Relaxed structures from a DFT study of Zr on Si's site in Si2CN4 (Aea2)

They can include metastable forms and reference structures, such as a clean host or a free molecule. Learned potentials proposed many of the starting structures, and made any amorphous part.

A periodic cell (C12N48Si23Zr), relaxed in r2SCAN:
84
Lattice="10.9346 0 0 5.4673 -6.963 -7.2743 5.4673 6.963 -7.2743" pbc="T T T"
C 16.381 0.044 -14.364
C 10.748 -0.281 -14.074
N 19.313 -1.172 -11.91
N 13.87 -1.138 -11.886
C 19.111 0.017 -11.92
N 18.895 1.2 -11.869
C 13.671 0.051 -11.83
N 13.471 1.235 -11.707
Si 7.736 -4.204 -9.801
Si 15.929 -2.861 -9.761
Si 13.172 -4.129 -9.699
Si 10.412 -2.779 -9.721
Si 16.93 2.742 -9.744
Si 11.453 2.866 -9.734
Si 8.668 4.101 -9.663
Si 14.243 4.17 -9.701
N 16.54 1.112 -9.571
C 16.445 -0.083 -9.5
C 10.91 0.046 -9.488
N 11.149 1.227 -9.472
N 16.347 -1.279 -9.366
N 10.664 -1.134 -9.443
N 17.11 -3.944 -9.173
N 11.668 -3.702 -8.963
N 8.91 -3.225 -8.985
N 12.959 3.27 -8.986
N 15.717 3.665 -8.964
N 10.216 3.793 -8.964
N 14.458 -3.256 -8.906
N 7.499 3.06 -8.947
N 13.453 -1.12 -7.364
Si 11.483 -4.099 -7.294
Si 8.736 -2.878 -7.301
Si 14.114 -2.668 -7.296
Si 7.699 2.723 -7.268
Si 13.135 2.896 -7.316
Si 15.937 3.996 -7.3
Si 10.378 4.18 -7.301
Zr 5.745 -4.332 -7.229
C 13.503 0.079 -7.226
N 11.118 -5.73 -7.06
N 13.532 1.272 -7.057
N 5.61 5.551 -7.072
N 10.704 5.82 -7.065
N 8.242 -1.278 -7.041
C 8.226 -0.072 -7.05
N 8.211 1.135 -6.995
N 10.272 -3.13 -6.553
N 11.628 3.247 -6.563
N 8.865 3.792 -6.554
N 14.39 3.819 -6.576
N 5.017 -6.097 -6.5
N 7.607 -3.896 -6.514
N 12.988 -3.735 -6.533
N 6.162 2.979 -6.522
N 15.585 -2.793 -6.439
Si 13.12 -4.127 -4.864
Si 10.41 -2.781 -4.872
Si 11.499 2.855 -4.895
Si 8.747 4.193 -4.886
Si 14.245 4.175 -4.903
Si 7.681 -4.107 -4.826
Si 4.859 -2.677 -4.76
Si 6.041 2.819 -4.819
C 10.956 0.035 -4.663
N 11.102 1.232 -4.653
N 10.81 -1.161 -4.614
C 5.44 0.058 -4.351
N 5.698 1.229 -4.394
N 5.18 -1.113 -4.218
N 13.053 3.161 -4.194
N 10.271 3.836 -4.166
N 11.603 -3.777 -4.122
N 6.122 -3.719 -4.149
N 3.372 -3.179 -4.059
N 8.891 -3.108 -4.11
N 7.557 3.227 -4.096
N 4.825 3.838 -4.134
N 2.698 1.14 -2.266
C 2.721 -0.065 -2.205
C 8.278 0.02 -2.168
N 7.994 1.192 -2.179
N 2.736 -1.265 -2.075
N 8.574 -1.146 -2.095

A periodic cell (C12N48Si23Zr, charge +2), relaxed in r2SCAN with forces of up to 0.20 eV/Å left:
84
Lattice="10.9346 0 0 5.4673 -6.963 -7.2743 5.4673 6.963 -7.2743" pbc="T T T"
C 16.326 -0.015 -14.313
C 11.872 0.206 -14.112
N 19.013 1.268 -12.149
N 13.632 -1.337 -11.982
C 19.167 0.094 -11.902
C 13.605 -0.164 -11.705
N 19.344 -1.076 -11.647
N 13.535 1.01 -11.396
N 11.611 3.042 -11.36
Si 7.617 -4.224 -9.825
Si 15.904 -2.655 -9.816
Si 13.162 -4.101 -9.654
Si 10.359 -2.843 -9.652
Si 16.899 2.913 -9.71
Si 8.72 4.081 -9.677
Si 14.226 4.226 -9.728
Si 11.489 2.78 -9.644
N 16.29 -1.063 -9.516
C 16.299 0.148 -9.507
N 16.29 1.351 -9.443
N 10.651 -1.213 -9.275
C 10.939 -0.035 -9.302
N 11.232 1.14 -9.262
N 16.996 -3.825 -9.165
N 11.623 -3.825 -8.952
N 8.838 -3.371 -8.961
N 7.509 3.053 -8.957
N 10.245 3.75 -8.952
N 14.407 -3.084 -8.906
N 13.009 3.325 -8.944
N 15.783 4.043 -8.944
Zr 15.793 -4.747 -7.843
Si 11.428 -4.168 -7.269
Si 8.567 -3.128 -7.285
Si 7.634 2.592 -7.293
Si 13.238 3.065 -7.258
Si 10.351 4.127 -7.285
Si 14.109 -2.556 -7.222
Si 16.016 4.33 -7.249
N 13.819 -0.93 -7.067
N 7.774 0.882 -7.073
N 11.251 -5.831 -7.023
N 7.943 -1.555 -6.963
C 7.875 -0.334 -7.039
C 13.784 0.281 -7.023
N 10.468 5.804 -7.012
N 5.8 6.125 -6.98
N 6.663 -5.486 -6.868
N 13.766 1.481 -6.934
N 11.689 3.322 -6.555
N 12.891 -3.591 -6.543
N 10.128 -3.282 -6.549
N 15.551 -3.216 -6.512
N 6.173 3.213 -6.503
N 8.895 3.528 -6.543
N 14.438 4.155 -6.544
N 7.69 -4.535 -6.444
Si 13.117 -4.049 -4.884
Si 4.955 -2.893 -4.851
Si 10.347 -2.801 -4.911
Si 11.481 2.877 -4.914
Si 8.688 4.02 -4.909
N 10.633 -1.139 -4.76
C 10.867 0.049 -4.763
Si 5.96 2.774 -4.82
Si 14.239 4.29 -4.816
Si 7.701 -4.392 -4.68
N 11.078 1.239 -4.711
N 5.396 -1.264 -4.632
C 5.46 -0.057 -4.65
N 5.526 1.153 -4.616
N 13.015 3.228 -4.196
N 10.231 3.853 -4.177
N 11.609 -3.698 -4.112
N 3.425 -3.179 -4.079
N 8.865 -3.222 -4.099
N 7.526 3.032 -4.07
N 4.804 3.83 -4.077
N 2.35 1.072 -2.392
N 8.401 -1.024 -2.323
C 2.611 -0.101 -2.276
N 2.814 -1.275 -2.086
C 8.418 0.137 -2.097
N 8.509 1.36 -1.807

A periodic cell (C12N48Si23Zr, charge -2), relaxed in r2SCAN with forces of up to 0.15 eV/Å left:
84
Lattice="10.9346 0 0 5.4673 -6.963 -7.2743 5.4673 6.963 -7.2743" pbc="T T T"
C 16.34 0.054 -14.368
C 11.022 0.052 -14.153
N 11.292 0.765 -13.066
N 19.307 -1.184 -11.861
N 13.847 -1.108 -11.913
C 19.134 0.005 -11.938
N 18.919 1.19 -11.946
C 13.709 0.084 -11.771
N 13.672 1.275 -11.535
Si 7.701 -4.194 -9.813
Si 13.139 -4.114 -9.727
Si 15.943 -2.92 -9.718
Si 10.376 -2.788 -9.731
Si 16.903 2.757 -9.722
Si 11.45 2.87 -9.735
Si 8.67 4.122 -9.681
Si 14.226 4.169 -9.708
N 10.691 -1.141 -9.5
C 16.454 -0.094 -9.47
C 10.888 0.049 -9.53
N 16.566 1.109 -9.495
N 11.072 1.24 -9.464
N 16.349 -1.295 -9.383
N 17.097 -4.022 -9.18
N 11.634 -3.708 -8.974
N 8.875 -3.203 -8.981
N 7.495 3.09 -8.962
N 12.96 3.234 -8.982
N 15.711 3.723 -8.972
N 10.217 3.815 -8.968
N 14.408 -3.241 -8.948
Si 11.44 -4.082 -7.304
Si 8.683 -2.893 -7.284
Si 14.15 -2.753 -7.3
N 13.56 -1.164 -7.287
Si 7.656 2.768 -7.278
Si 13.125 2.872 -7.31
Si 10.369 4.18 -7.299
Si 15.912 4.225 -7.296
C 13.519 0.037 -7.182
N 11.022 -5.712 -7.087
Zr 5.754 -4.731 -7.149
N 8.219 -1.263 -7.031
C 8.171 -0.056 -7.048
N 8.123 1.154 -7.006
N 13.453 1.232 -7.038
N 10.723 5.82 -7.049
N 5.334 5.731 -6.903
N 10.259 -3.087 -6.559
N 6.134 3.091 -6.564
N 11.606 3.237 -6.565
N 8.856 3.802 -6.554
N 14.363 3.796 -6.59
N 7.642 -3.969 -6.509
N 12.95 -3.76 -6.548
N 15.582 -3.017 -6.469
Si 13.109 -4.137 -4.874
Si 10.396 -2.779 -4.866
Si 6.017 2.844 -4.877
Si 11.477 2.871 -4.884
Si 8.729 4.221 -4.882
Si 14.243 4.173 -4.933
Si 7.69 -4.154 -4.832
Si 4.867 -2.752 -4.83
C 10.959 0.036 -4.656
N 11.075 1.235 -4.671
N 10.848 -1.166 -4.595
C 5.434 0.045 -4.521
N 5.752 1.206 -4.534
N 5.115 -1.116 -4.435
N 13.032 3.183 -4.213
N 10.248 3.843 -4.153
N 11.587 -3.802 -4.124
N 6.155 -3.681 -4.116
N 3.371 -3.195 -4.069
N 8.874 -3.077 -4.121
N 7.522 3.249 -4.119
N 4.784 3.776 -4.122
N 2.797 1.16 -2.399
C 2.763 -0.038 -2.263
C 8.21 0.022 -2.188
N 7.968 1.204 -2.213
N 2.763 -1.237 -2.094
N 8.426 -1.16 -2.119

A periodic cell (C12N48Si23Zr, charge -4), relaxed in r2SCAN with forces of up to 0.10 eV/Å left:
84
Lattice="10.9346 0 0 5.4673 -6.963 -7.2743 5.4673 6.963 -7.2743" pbc="T T T"
C 16.399 -0.001 -14.284
C 10.768 -0.142 -14.16
N 13.601 -1.196 -12.123
N 19.538 -1.121 -11.873
C 13.515 -0.011 -11.93
C 19.236 0.044 -11.852
N 18.933 1.212 -11.767
N 13.406 1.171 -11.693
N 15.724 -2.93 -11.39
Si 13.252 -4.147 -9.659
Si 10.546 -2.805 -9.704
Si 15.888 -2.444 -9.698
N 15.354 -0.745 -9.724
Si 11.489 2.842 -9.654
Si 16.986 2.865 -9.675
Si 14.228 4.101 -9.66
Si 7.675 -4.167 -9.64
N 11.11 -1.19 -9.588
C 16.002 0.261 -9.571
Si 8.775 4.202 -9.626
C 11.09 0.012 -9.507
N 11.07 1.216 -9.372
N 16.696 1.236 -9.358
N 9.056 -3.077 -8.983
N 11.727 -3.8 -8.923
N 14.444 -3.219 -8.86
N 7.555 3.205 -8.92
N 13.008 3.164 -8.89
N 10.289 3.807 -8.888
N 15.75 3.781 -8.917
Zr 16.759 -4.172 -7.939
Si 8.707 -2.932 -7.323
Si 7.729 2.747 -7.272
Si 11.51 -4.139 -7.248
Si 14.176 -2.724 -7.216
Si 13.126 2.87 -7.166
Si 10.465 4.096 -7.178
Si 15.958 4.097 -7.229
N 13.464 -1.166 -7.141
C 8.237 -0.081 -7.069
C 13.535 0.039 -7.065
N 8.157 1.127 -7.114
N 11.192 -5.782 -6.987
N 8.326 -1.276 -6.967
N 10.672 5.789 -6.974
N 13.597 1.238 -6.948
N 5.599 5.623 -6.907
N 16.011 -5.93 -6.82
N 7.58 -3.893 -6.51
N 13.01 -3.777 -6.47
N 10.276 -3.193 -6.518
N 15.657 -2.834 -6.45
N 6.204 3.03 -6.516
N 8.917 3.715 -6.51
N 14.426 3.81 -6.505
N 11.68 3.241 -6.403
N 10.899 1.178 -5.032
Si 7.635 -4.161 -4.862
Si 8.757 4.187 -4.869
Si 13.164 -4.112 -4.798
Si 4.936 -2.763 -4.807
Si 10.383 -2.82 -4.847
C 10.796 0.004 -4.794
Si 6.094 2.793 -4.819
Si 14.292 4.159 -4.822
N 10.676 -1.187 -4.564
N 5.779 1.167 -4.513
C 5.534 -0.007 -4.417
Si 11.441 2.714 -4.35
N 5.308 -1.179 -4.248
N 6.149 -3.761 -4.059
N 11.638 -3.74 -4.073
N 8.895 -3.232 -4.059
N 7.603 3.172 -4.064
N 13.101 3.242 -4.079
N 4.899 3.785 -4.109
N 3.433 -3.157 -4.024
N 11.404 2.131 -2.654
N 3.136 1.245 -2.299
C 8.254 -0.028 -2.172
C 3.018 0.052 -2.211
N 8.086 1.162 -2.175
N 2.899 -1.159 -2.067
N 8.39 -1.227 -2.114

A periodic cell (C12N48Si23Zr, charge -3, atomic moments summing to 0.6 μB), relaxed in r2SCAN with forces of up to 0.18 eV/Å left:
84
Lattice="10.9346 0 0 5.4673 -6.963 -7.2743 5.4673 6.963 -7.2743" pbc="T T T"
C 16.338 0.053 -14.336
C 11.186 -0.079 -14.051
N 12.128 0.497 -13.249
C 13.108 0.121 -12.29
N 13.394 -1.15 -12.072
N 19.268 -1.216 -11.896
C 19.118 -0.018 -11.927
N 18.936 1.177 -11.883
N 13.684 1.148 -11.66
Si 15.821 -2.742 -9.759
Si 7.608 -4.086 -9.743
Si 13.132 -4.124 -9.728
Si 10.384 -2.826 -9.73
Si 11.48 2.822 -9.722
Si 16.931 2.883 -9.713
Si 14.206 4.147 -9.688
Si 8.753 4.18 -9.726
N 10.743 -1.184 -9.505
C 10.905 0.011 -9.496
C 16.372 0.068 -9.47
N 16.645 1.243 -9.451
N 16.132 -1.109 -9.4
N 11.032 1.209 -9.409
N 17.017 -3.753 -9.178
N 11.61 -3.774 -8.97
N 8.877 -3.185 -8.974
N 14.325 -3.151 -8.975
N 7.514 3.254 -8.97
N 10.263 3.821 -8.974
N 12.983 3.165 -8.943
N 15.722 3.824 -8.944
Zr 5.994 -4.942 -7.34
Si 11.444 -4.092 -7.284
Si 14.235 -2.873 -7.274
Si 8.71 -2.844 -7.266
Si 7.676 2.832 -7.302
Si 13.101 2.788 -7.273
Si 10.376 4.173 -7.291
Si 15.887 4.176 -7.236
N 8.313 -1.191 -7.088
C 8.231 0.009 -7.136
N 8.159 1.216 -7.134
N 10.751 5.816 -7.058
N 10.998 -5.71 -7.028
N 13.884 -1.221 -6.998
C 13.613 -0.048 -7.045
N 13.326 1.126 -7.022
N 5.252 5.667 -6.733
N 10.298 -3.046 -6.551
N 6.139 3.038 -6.564
N 8.867 3.822 -6.569
N 7.66 -3.838 -6.466
N 12.961 -3.799 -6.542
N 15.654 -3.33 -6.506
N 11.596 3.222 -6.535
N 14.357 3.682 -6.54
Si 13.146 -4.135 -4.865
Si 4.977 -2.9 -4.91
Si 10.4 -2.751 -4.853
Si 6.014 2.777 -4.871
Si 14.216 4.115 -4.901
Si 8.589 4.35 -4.91
Si 7.761 -4.251 -4.832
Si 11.388 2.931 -4.844
N 5.331 -1.237 -4.693
N 10.773 -1.106 -4.579
C 5.49 -0.047 -4.637
C 10.859 0.1 -4.606
N 10.936 1.305 -4.574
N 5.641 1.151 -4.517
N 12.985 3.147 -4.171
N 10.18 3.985 -4.189
N 6.196 -3.793 -4.097
N 11.64 -3.719 -4.117
N 3.441 -3.19 -4.104
N 8.916 -3.127 -4.081
N 7.524 3.153 -4.129
N 4.77 3.731 -4.116
N 2.969 -1.112 -2.263
C 2.665 0.048 -2.15
C 8.175 0.009 -2.16
N 8.289 -1.191 -2.148
N 8.045 1.211 -2.114
N 2.351 1.215 -1.986

A periodic cell (C12N48Si23Zr, charge -1, atomic moments summing to 0.7 μB), relaxed in r2SCAN with forces of up to 0.21 eV/Å left:
84
Lattice="10.9346 0 0 5.4673 -6.963 -7.2743 5.4673 6.963 -7.2743" pbc="T T T"
C 16.418 0.041 -14.345
N 19.316 -1.167 -11.898
C 19.14 0.026 -11.892
N 13.988 -1.119 -11.831
C 13.702 0.054 -11.806
N 18.955 1.213 -11.808
N 13.418 1.222 -11.712
Si 7.75 -4.2 -9.776
Si 13.167 -4.122 -9.715
Si 15.956 -2.927 -9.707
Si 10.418 -2.784 -9.713
Si 16.933 2.731 -9.71
Si 11.461 2.868 -9.724
Si 14.243 4.161 -9.697
Si 8.682 4.12 -9.647
N 10.737 -1.143 -9.468
C 16.469 -0.109 -9.464
C 10.928 0.046 -9.486
N 16.556 1.097 -9.487
N 16.384 -1.31 -9.384
N 11.115 1.237 -9.444
N 17.131 -4.013 -9.151
N 11.663 -3.721 -8.956
N 8.914 -3.191 -8.976
N 12.971 3.246 -8.971
N 15.73 3.699 -8.95
N 14.428 -3.244 -8.925
N 7.511 3.078 -8.932
N 10.232 3.806 -8.949
Si 11.485 -4.093 -7.28
Si 8.732 -2.855 -7.286
Si 14.156 -2.713 -7.284
N 13.506 -1.143 -7.315
Si 13.151 2.874 -7.3
Si 15.936 4.095 -7.287
Si 10.408 4.18 -7.282
Zr 5.706 -4.533 -7.193
C 13.543 0.057 -7.195
Si 7.705 2.774 -7.247
N 15.242 -6.136 -7.11
N 8.34 -1.212 -7.078
N 11.101 -5.726 -7.044
C 8.254 -0.014 -7.028
N 13.567 1.255 -7.04
N 5.526 5.669 -6.994
N 10.801 5.807 -7.042
C 15.858 6.745 -7.046
N 8.181 1.19 -6.916
N 14.387 3.825 -6.569
N 7.618 -3.848 -6.515
N 12.986 -3.741 -6.514
N 10.285 -3.113 -6.543
N 6.172 3.077 -6.527
N 11.637 3.214 -6.546
N 8.887 3.831 -6.538
N 15.607 -2.861 -6.431
Si 7.667 -4.113 -4.862
Si 10.407 -2.81 -4.852
Si 11.517 2.829 -4.87
Si 8.781 4.204 -4.857
Si 14.247 4.177 -4.896
Si 13.132 -4.125 -4.845
Si 4.865 -2.684 -4.774
Si 6.043 2.85 -4.837
N 11.175 1.187 -4.655
N 10.807 -1.193 -4.553
C 10.988 -0.002 -4.632
N 5.711 1.235 -4.495
C 5.443 0.067 -4.412
N 5.176 -1.101 -4.251
N 13.067 3.164 -4.179
N 11.603 -3.813 -4.103
N 6.121 -3.718 -4.133
N 8.891 -3.146 -4.096
N 7.546 3.268 -4.103
N 4.82 3.831 -4.122
N 10.283 3.781 -4.132
N 3.372 -3.157 -4.042
N 2.813 1.157 -2.286
N 7.963 1.179 -2.319
C 2.785 -0.046 -2.194
C 8.239 0.011 -2.229
N 8.506 -1.161 -2.109
N 2.758 -1.246 -2.042

A periodic cell (C12N48Si23Zr, charge -3, atomic moments summing to 0.6 μB), relaxed in r2SCAN with forces of up to 0.18 eV/Å left:
84
Lattice="10.9346 0 0 5.4673 -6.963 -7.2743 5.4673 6.963 -7.2743" pbc="T T T"
N 19.354 -1.232 -11.954
C 19.176 -0.034 -11.898
N 13.764 -1.165 -11.809
C 13.695 0.041 -11.801
N 18.996 1.156 -11.767
N 13.597 1.242 -11.698
Si 7.765 -4.245 -9.66
Si 13.183 -4.151 -9.691
Si 10.471 -2.816 -9.722
Si 15.913 -2.792 -9.678
Si 17.049 2.833 -9.698
Si 11.494 2.851 -9.683
Si 8.79 4.338 -9.655
N 10.834 -1.168 -9.559
Si 14.282 4.137 -9.623
C 10.987 0.024 -9.516
N 16.115 -1.129 -9.354
C 16.475 0.018 -9.428
N 11.138 1.216 -9.424
N 16.833 1.171 -9.44
N 17.166 -3.741 -9.131
N 11.704 -3.723 -8.956
N 8.964 -3.133 -8.975
N 10.297 3.806 -8.95
N 14.414 -3.237 -8.94
N 13.028 3.168 -8.938
N 7.576 3.29 -8.928
N 15.774 3.671 -8.911
N 10.443 -5.584 -7.415
Zr 6.177 -4.871 -7.41
Si 11.366 -4.231 -7.306
Si 8.814 -2.833 -7.265
Si 7.797 2.808 -7.291
Si 13.11 2.795 -7.257
Si 10.403 4.375 -7.31
Si 14.223 -2.936 -7.242
N 8.366 1.214 -7.185
Si 15.973 3.928 -7.227
N 10.526 6.021 -7.223
C 13.541 -0.081 -7.056
C 8.353 0.006 -7.138
N 15.51 -6.24 -7.026
N 13.76 -1.268 -7.044
N 8.356 -1.195 -7.044
N 13.298 1.112 -7.026
C 16.016 6.59 -6.94
N 5.573 5.466 -6.817
N 12.959 -3.925 -6.539
N 15.693 -3.289 -6.492
N 10.369 -3.016 -6.514
N 6.238 2.898 -6.524
N 11.662 3.379 -6.507
N 14.432 3.628 -6.519
N 8.924 3.825 -6.502
N 7.703 -3.79 -6.426
Si 4.957 -2.877 -4.887
Si 14.275 4.077 -4.864
Si 13.189 -4.16 -4.844
Si 7.774 -4.081 -4.787
Si 10.483 -2.738 -4.832
Si 6.086 2.727 -4.817
Si 11.511 2.922 -4.842
Si 8.769 4.196 -4.848
N 5.385 -1.234 -4.654
N 11.009 1.296 -4.673
C 10.946 0.092 -4.603
N 10.85 -1.109 -4.488
C 5.536 -0.05 -4.547
N 5.696 1.142 -4.382
N 6.214 -3.782 -4.083
N 11.672 -3.762 -4.095
N 3.439 -3.131 -4.067
N 13.094 3.069 -4.127
N 7.598 3.153 -4.103
N 4.867 3.751 -4.126
N 10.301 3.92 -4.109
N 8.974 -3.094 -4.034
N 8 1.148 -2.209
N 3.008 -1.017 -2.054
C 8.256 -0.023 -2.117
N 8.519 -1.198 -1.988
N 2.419 1.215 -1.618
C 3.233 0.101 -1.418
C 4.517 0.176 -0.409

A periodic cell (C12N48Si23Zr, charge -2), relaxed in r2SCAN with forces of up to 0.19 eV/Å left:
84
Lattice="10.9346 0 0 5.4673 -6.963 -7.2743 5.4673 6.963 -7.2743" pbc="T T T"
C 16.344 0.049 -14.331
C 11.17 -0.038 -14.047
N 12.084 0.524 -13.249
C 13.103 0.11 -12.3
N 13.364 -1.163 -12.148
N 19.268 -1.214 -11.882
C 19.119 -0.016 -11.923
N 18.955 1.182 -11.902
N 13.677 1.128 -11.67
Si 7.614 -4.103 -9.748
Si 13.135 -4.127 -9.728
Si 10.388 -2.825 -9.733
Si 15.833 -2.744 -9.746
Si 11.481 2.818 -9.715
Si 16.933 2.877 -9.711
Si 8.753 4.176 -9.716
Si 14.208 4.152 -9.69
N 10.733 -1.184 -9.494
C 10.901 0.011 -9.486
C 16.387 0.06 -9.455
N 16.163 -1.122 -9.378
N 11.038 1.207 -9.403
N 16.644 1.238 -9.444
N 17.025 -3.775 -9.14
N 11.613 -3.772 -8.97
N 8.877 -3.195 -8.979
N 14.334 -3.155 -8.963
N 7.514 3.255 -8.963
N 10.267 3.824 -8.973
N 12.988 3.166 -8.946
N 15.725 3.825 -8.945
Zr 5.985 -4.834 -7.293
Si 11.439 -4.098 -7.286
Si 14.221 -2.856 -7.268
Si 8.711 -2.84 -7.275
Si 7.678 2.827 -7.297
Si 13.112 2.799 -7.273
Si 10.386 4.172 -7.288
Si 15.885 4.193 -7.244
N 8.271 -1.209 -7.077
C 8.199 -0.006 -7.128
N 8.13 1.199 -7.132
N 10.757 5.812 -7.05
N 11 -5.713 -7.024
N 13.923 -1.206 -6.983
C 13.65 -0.032 -7.033
N 13.367 1.142 -7.013
N 5.232 5.729 -6.848
N 10.285 -3.055 -6.556
N 6.144 3.077 -6.561
N 8.882 3.8 -6.563
N 7.664 -3.876 -6.483
N 12.954 -3.784 -6.542
N 15.627 -3.382 -6.482
N 11.605 3.218 -6.532
N 14.359 3.714 -6.542
Si 13.14 -4.132 -4.864
Si 4.965 -2.898 -4.889
Si 10.401 -2.756 -4.858
Si 6.018 2.784 -4.873
Si 14.21 4.119 -4.894
Si 8.596 4.339 -4.914
Si 7.771 -4.261 -4.82
Si 11.388 2.919 -4.846
N 5.342 -1.242 -4.75
C 5.499 -0.05 -4.678
N 10.77 -1.113 -4.585
C 10.852 0.093 -4.61
N 5.651 1.146 -4.554
N 10.928 1.298 -4.573
N 12.987 3.134 -4.168
N 10.185 3.977 -4.173
N 6.194 -3.804 -4.102
N 11.636 -3.725 -4.116
N 3.437 -3.187 -4.095
N 8.914 -3.138 -4.086
N 7.526 3.16 -4.125
N 4.772 3.737 -4.122
N 2.974 -1.108 -2.265
N 8.285 -1.19 -2.162
C 8.175 0.01 -2.167
C 2.663 0.044 -2.13
N 8.055 1.213 -2.113
N 2.325 1.205 -1.944

A periodic cell (C24N96Si47Zr, charge -2), relaxed in r2SCAN with forces of up to 0.11 eV/Å left:
168
Lattice="0 -13.9259 0 0 0 -14.5487 10.9346 -6.963 -7.2743" pbc="T T T"
N 10.722 -8.203 -21.421
N 10.13 -17.292 -21.005
Si 7.655 -18.091 -19.418
Si 10.402 -16.825 -19.403
Si 8.747 -9.817 -19.411
N 10.743 -15.172 -19.218
C 8.185 -7.003 -19.198
N 8.006 -5.809 -19.225
N 8.344 -8.196 -19.108
N 10.245 -10.204 -18.654
N 8.873 -17.156 -18.622
N 7.516 -10.776 -18.645
Si 8.733 -16.77 -16.966
Si 7.672 -11.114 -16.969
Si 4.93 -9.782 -16.965
Si 10.408 -9.795 -17
Si 5.984 -4.135 -16.97
N 8.373 -15.133 -16.712
C 8.2 -13.94 -16.729
N 8.026 -12.746 -16.686
N 10.765 -8.166 -16.746
N 5.286 -8.148 -16.714
C 5.45 -6.955 -16.734
N 5.615 -5.761 -16.698
N 7.495 -17.711 -16.214
N 10.251 -17.127 -16.225
N 6.163 -10.735 -16.219
N 3.42 -10.155 -16.229
N 8.895 -10.145 -16.227
N 4.772 -3.154 -16.237
Si 10.397 -16.753 -14.558
Si 4.889 -16.704 -14.554
Si 8.746 -9.762 -14.558
Si 2.208 -4.161 -14.551
Si 7.63 -18.046 -14.533
Zr 0.494 -11.797 -14.497
Si 6.004 -11.06 -14.53
Si 3.255 -9.813 -14.524
C 2.747 -6.982 -14.359
N 2.676 -5.778 -14.361
N 5.242 -15.062 -14.337
N 10.764 -15.118 -14.311
C 5.427 -13.872 -14.315
C 10.916 -13.923 -14.323
N 5.629 -12.684 -14.255
N 2.828 -8.184 -14.309
N 8.383 -8.128 -14.315
C 8.173 -6.941 -14.308
N 7.96 -5.755 -14.241
C 0.255 -13.973 -14.034
N 6.129 -17.638 -13.796
N 8.876 -17.097 -13.81
N 7.535 -10.721 -13.799
N 10.257 -10.122 -13.802
N 4.833 -10.034 -13.811
N 0.671 -3.906 -13.827
N 3.4 -3.167 -13.818
N 2.199 -10.847 -13.742
N 1.171 -13.418 -13.235
C 2.189 -13.811 -12.267
Si 3.12 -2.627 -12.168
Si 8.71 -16.709 -12.14
N 2.472 -15.075 -12.092
Si 2.302 -11.221 -12.078
Si 7.675 -11.054 -12.116
Si 10.418 -9.77 -12.123
Si 4.93 -9.697 -12.123
Si 0.547 -4.196 -12.138
Si 5.91 -4.025 -12.116
N 8.338 -15.073 -11.922
C 8.184 -13.878 -11.902
N 10.833 -8.15 -11.87
N 5.293 -8.055 -11.861
C 0.002 -7.019 -11.91
C 5.404 -6.853 -11.875
N 8.036 -12.683 -11.828
N 0.19 -5.829 -11.815
N 5.514 -5.651 -11.826
N 2.744 -12.786 -11.638
N 7.465 -17.645 -11.387
N 10.226 -17.061 -11.399
N 0.717 -10.771 -11.367
N 6.172 -10.65 -11.379
N 3.442 -10.087 -11.353
N 8.905 -10.102 -11.372
N 2.051 -3.8 -11.39
N 4.71 -3.005 -11.41
Si 7.62 -18.027 -9.716
Si 10.398 -16.764 -9.698
Si 4.875 -16.645 -9.727
Si 0.556 -11.128 -9.707
Si 6.005 -11.046 -9.714
Si 3.273 -9.757 -9.692
Si 8.754 -9.748 -9.685
Si 2.2 -4.128 -9.725
C 5.427 -13.852 -9.455
C 10.933 -13.938 -9.453
N 5.657 -12.672 -9.467
N 8.356 -8.117 -9.484
C 8.167 -6.928 -9.486
C 0.013 -0.011 -9.462
N 10.754 -15.129 -9.414
N 5.23 -15.038 -9.351
N 0.17 -12.744 -9.369
N 2.894 -8.135 -9.374
C 2.738 -6.941 -9.426
N 2.583 -5.746 -9.4
N 7.968 -5.737 -9.444
N 6.104 -17.638 -8.984
N 8.87 -17.115 -8.953
N 7.518 -10.706 -8.95
N 0.683 -3.79 -8.954
N 3.387 -3.142 -8.953
N 2.054 -10.726 -8.936
N 4.794 -10.094 -8.938
N 10.252 -10.132 -8.94
Si 8.726 -16.787 -7.259
Si 2.206 -11.089 -7.27
Si 7.671 -11.122 -7.286
Si 4.952 -9.762 -7.265
Si 0.524 -4.144 -7.283
Si 5.945 -4.11 -7.316
Si 3.23 -2.8 -7.28
Si 10.425 -9.745 -7.233
C 8.193 -13.957 -7.071
N 7.965 -12.773 -7.076
C 5.443 -6.943 -7.06
N 5.548 -5.743 -7.105
N 2.828 -15.111 -6.984
N 8.415 -15.14 -7.011
C 2.709 -13.911 -7.023
N 2.588 -12.713 -6.986
N 5.333 -8.141 -6.953
N 0.13 -5.764 -6.999
N 7.442 -17.7 -6.538
N 6.154 -10.753 -6.524
N 0.688 -10.733 -6.519
N 8.892 -10.207 -6.518
N 3.43 -10.119 -6.529
N 2.034 -3.794 -6.525
N 4.742 -3.158 -6.53
Si 4.928 -16.751 -4.855
Si 3.277 -9.792 -4.852
Si 2.194 -4.153 -4.851
Si 0.519 -11.087 -4.84
Si 6.004 -11.11 -4.849
N 5.318 -15.126 -4.594
C 0.002 -13.912 -4.621
C 5.456 -13.928 -4.615
N 0.108 -12.712 -4.592
N 5.589 -12.73 -4.573
N 2.861 -8.176 -4.561
C 2.723 -6.978 -4.609
N 2.581 -5.781 -4.599
N 6.141 -17.728 -4.105
N 2.085 -10.808 -4.143
N 4.793 -10.131 -4.1
N 0.682 -3.798 -4.1
N 3.412 -3.18 -4.109
Si 2.193 -11.108 -2.444
Si 0.519 -4.142 -2.411
Si 3.252 -2.821 -2.433
N 2.9 -15.102 -2.233
N 0.178 -5.782 -2.166
C 2.691 -13.922 -2.137
N 2.464 -12.74 -1.98
N 0.658 -10.826 -1.828
N 2.042 -3.782 -1.686
